Simulation summary

We ran revTPSS on the Hf<sub>Zr</sub> defect in tetragonal ZrSiS (P4/nmm) (-2.4% (001) epitaxial strain, dopant fraction 1/8) (remark: doubtful: it includes the strain energy of another functional's geometry) and found that its substitutional energy is 0.21 eV.
When a sheet of TaW3S8 (Cm) (1 layer) is calculated with PBE+D3(BJ), the workfunction is 5.68 eV.
We ran PET-OMat-S (machine-learned potential) on the neutral Va<sub>As</sub> defect (site 3 of 4) in trigonal Al<sub>6</sub>PAs<sub>4</sub>Sb (P3m1) (48-atom supercell, referenced to the pure elements) and found that its formation enthalpy is 3.74 eV.
As measured, SiO2 (C2221) has a volume of 15.08 Å³/atom (diffraction). When orthorhombic tridymite (SiO<sub>2</sub>) (C222<sub>1</sub>) is calculated with LDA, the V/N is 13.5 Å3/atom.
When hexagonal W<sub>2</sub>MoN<sub>3</sub> (P-6m2) is calculated with SevenNet-l3i5 (machine-learned potential) (remark: without LO-TO splitting), the highest Γ-point phonon frequency is 580 cm^-1.
We ran PBEsol on the neutral I<sub>Cl</sub> defect in monoclinic H<sub>12</sub>CrN<sub>4</sub>Cl<sub>2</sub>I (C2/m) (40-atom simulation cell) and found that its avg. 1NN radial relaxation around the defect (+ outward, − inward) is 0.224 angstrom and its greatest distance moved by any host atom is 0.492 angstrom.
When monoclinic Mg<sub>3</sub>As<sub>2</sub> (C2/m) is calculated with PBE, the maximum zone-centre vibrational frequency of the computational cell is 337.0 cm^-1.
When a (100)-oriented surface of tetragonal LaC<sub>2</sub> (9.7 Å thick film) is calculated with PBEsol, the workfunction is 2.90 eV.